At the DFT-PBEsol level, hexagonal La$_2$O$_2$S shows a mean atomic volume of 19 A^3/atom. In experiments on it, the volume is 19.70 Å³/atom (diffraction).